We ran LDA on trigonal BiTaC$_{2}$ (space group #156) (remark: doubtful: it includes the strain energy of another functional's geometry) and found that its E$_{form}$ is 0.80 eV atom⁻¹.
When monoclinic ScAlN$_{2}$ (space group #12) (biaxial ε$_{∥}$ = +1%, (001) plane) is calculated with PBEsol, the average volume per atom is 10.0 A^3/atom.
When tetragonal Pb$_{2}$HfTiO$_{6}$ (space group #99) (biaxial ε$_{∥}$ = +0.75%, (100) plane) is calculated with PBEsol+U, the electron effective mass m* is 0.32 m_e.
When cubic Tl$_{3}$SbI$_{6}$ (space group #225) (at p = 6 GPa) is calculated with PET-OMat-S (machine-learned potential), the average volume per atom is 38.4 A^3/atom.
When hexagonal Ta$_{2}$W$_{3}$CN$_{4}$ (space group #187) (biaxial ε$_{∥}$ = +2%, (11$\bar{2}$0) plane) is calculated with r²SCAN, the density of states N(E) averaged over approximately E$_{F}$ ± 0.2 eV is 0.362 states/eV per atom and the mean biaxial stress (tension positive) is 14.81 GPa.
We ran PBE on Cs2Au2Br3Cl3 (space group Fmm2) (-3.6% biaxial strain in the (100) plane, other dimensions held) (remark: doubtful) and found that its energy relative to the unstrained structure is 8.950 meV/atom.
We ran rev-vdW-DF2 on tetragonal PbSnO$_{2}$ (space group #99) and found that its average volume per atom is 19.0 A^3/atom.
When monoclinic Ga$_{5}$AlN$_{6}$ (space group #8) (biaxial ε$_{∥}$ = -0.8%, (001) plane) is calculated with PBEsol, the energy relative to the unstrained structure is 1.699 meV/atom and the mean biaxial stress (tension positive) is -2.933 GPa.
When TaWS2Se2 (space group P3m1) (+1% biaxial strain in the (0001) plane) is calculated with r2SCAN+D3(BJ), the out-of-plane strain normal to (0001) is -0.282 %.
We ran PBE on orthorhombic V$_{2}$TaNbO$_{8}$ (space group #44) (under uniaxial strain of -0.8% in the [010] direction) and found that its unit-cell parameter a is 6.684 angstrom, its b is 6.637 angstrom, its c-axis lattice parameter is 6.022 angstrom, its ρ$_{calc}$ is 6.262 g cm⁻³, its mean nearest-neighbour distance is 1.977 angstrom and its min. V–1NN distance is 1.968 angstrom.
We ran PBE+D4 on 4H-ZnS (space group P63mc) and found that its electron effective mass m* is 0.18 m_e. When ZnS (hexagonal (C6v)) is measured, the electron mass is 0.28 m_e (single crystal).
When tetragonal RuCoNiSi$_{6}$ (space group #107) (at p = 4.5 GPa) is calculated with PET-OMat-S (machine-learned potential), the average volume per atom is 13.4 A^3/atom.
When trigonal SiSn (space group #156) (biaxial ε$_{∥}$ = -0.5%, (0001) plane) is calculated with SevenNet-l3i5 (machine-learned potential), the energy relative to the unstrained structure is 0.402 meV/atom and the mean biaxial stress (tension positive) is -0.469 GPa.
When high quartz (SiO$_{2}$) ((0001) biaxial strain, ε$_{∥}$ = -2.4%, ε$_{⊥}$ = 0) is calculated with PBEsol, the energy relative to the unstrained structure is 14.56 meV/atom and the mean biaxial stress (tension positive) is -7.008 GPa.
We ran PBEsol on trigonal Ti$_{2}$HfCN$_{2}$ (space group #156) (biaxial ε$_{∥}$ = +1.2%, (0001) plane) and found that its density of states N(E) averaged over approximately E$_{F}$ ± 0.2 eV is 0.351 states/eV per atom, its energy relative to the unstrained structure is 5.092 meV/atom and its mean biaxial stress (tension positive) is 6.524 GPa.
When tetragonal SrNiSnH (space group #129) (biaxial ε$_{∥}$ = -1.2%, (100) plane) is calculated with PET-OMat-S (machine-learned potential), the average volume per atom is 19.6 A^3/atom.
When tetragonal W$_{2}$B (space group #140) (biaxial ε$_{∥}$ = -3%, (001) plane) is calculated with PET-OMat-S (machine-learned potential), the energy relative to the unstrained structure is 37.34 meV/atom and the mean biaxial stress (tension positive) is -16.75 GPa.
When hexagonal Ta$_{4}$MnS$_{8}$ (space group #194) (biaxial ε$_{∥}$ = +2.4%, (0001) plane) is calculated with PBE (remark: doubtful), the density of states N(E) averaged over approximately E$_{F}$ ± 0.4 eV is 0.360 states/eV per atom and the spin polarization near E$_{F}$ is 20.57 %.
When rock-salt TaC is calculated with optB88-vdW, the average volume per atom is 11.2 A^3/atom. As measured, it has a volume of 11.04 Å³/atom (diffraction).
We ran MACE-MPA-0 (machine-learned potential) on rhombohedral HfZr$_{3}$O$_{8}$ (space group #166) and found that its bulk modulus K is 235 GPa.
We ran PBE on monoclinic PtNi$_{3}$GeSi$_{3}$ (space group #6) and found that its E$_{form}$ is -0.49 eV atom⁻¹.
We ran PBEsol on hexagonal CoCu (space group #187) and found that its density of states N(E) averaged over approximately E$_{F}$ ± 0.2 eV is 1.035 states/eV per atom, its mean magnitude of the group velocity on the Fermi surface is 3.191 10⁵ m/s, its spin polarization near E$_{F}$ is -68.21 % and its maximum site-projected spin moment is 1.708 μB.
When tetragonal Pr$_{2}$FeGa$_{8}$ (space group #123) is calculated with PBE, the average volume per atom is 19.7 A^3/atom.
We ran vdW-DF-cx on PdAs2 (space group I4/mmm) (+2.4% biaxial strain in the (001) plane) and found that its average volume per atom is 18.0 A^3/atom. Experimentally, unstrained PdAs2 (Pa-3) has a volume of 17.81 Å³/atom (diffraction).
We ran PBE on trigonal HfZrTi$_{2}$W$_{8}$ (space group #156) (biaxial ε$_{∥}$ = -1.2%, (0001) plane) and found that its out-of-plane strain normal to (0001) is 1.115 %.
When rhombohedral ZnGeN$_{2}$ (space group #166) is calculated with PET-OMat-S (machine-learned potential), the average volume per atom is 9.9 A^3/atom. Experiment gives ZnGeN2 (Pna21) a volume of 11.40 Å³/atom (diffraction).
We ran PET-OMAD-S (machine-learned potential) on ZrTiN2 (space group P4/mmm) and found that its lowest zone-center optical phonon frequency (negative if imaginary) is 225.4 cm⁻¹.
When I (space group Fmmm) is calculated with PBE+D3(BJ), the density of states N(E) averaged over approximately E$_{F}$ ± 0.4 eV is 0.526 states/eV per atom and the highest phonon frequency at q = 0 for the cell used in the calculation is 150.9 cm⁻¹.
When tetragonal Rb$_{2}$V$_{2}$CrO$_{7}$ (space group #113) is calculated with PBE+U, the total magnetic moment per atom is 0.33 μB per atom.
We ran PBEsol on Mg2TiGeO6 (space group R3) (+1.5% biaxial strain in the (0001) plane) (remark: doubtful) and found that its hole effective mass m$_{h}$* harmonically averaged over directions is 1.226 m_e.
When tetragonal BaSe$_{3}$ (space group #113) (biaxial ε$_{∥}$ = +1.5%, (001) plane) is calculated with r²SCAN, the lowest zone-center optical phonon frequency (negative if imaginary) is 54.64 cm⁻¹.
When trigonal ZrSiC$_{2}$ (space group #156) is calculated with PBE0@PBE, the calculated E$_{gap}$ is 2.53 eV.